First-principles data

With DFT (PBE), we obtain for CrB-type MnB a calculated density of 6.566 g/cm3, a mean nearest-neighbour (NN) spacing of 1.987 Å, an a-axis lattice constant of 2.962 Å, a b-axis length of 7.595 Å, a unit cell dimension c of 2.957 Å and a mean bond length between the Mn site and its 7 nearest neighbours of 2.175 Å. Measurements on it find a = 3.01, b = 7.639, c = 2.942 Å (single crystal, single-crystal X-ray diffraction, on the paper's own axes). Measurements on MnB (FeB type, Pnma) find a density of 6.45 g/cm³ (directly measured, not X-ray, direct density measurement).
With PBE+D3(BJ), we obtain for TaSSe in P63mc a calculated density of 8.007 g/cm3, a mean nearest-neighbour (NN) spacing of 2.509 Å, an a-axis lattice constant of 3.362 Å, a unit cell dimension c of 12.37 Å and a mean bond length between the Ta site and its 6 nearest neighbours of 2.532 Å.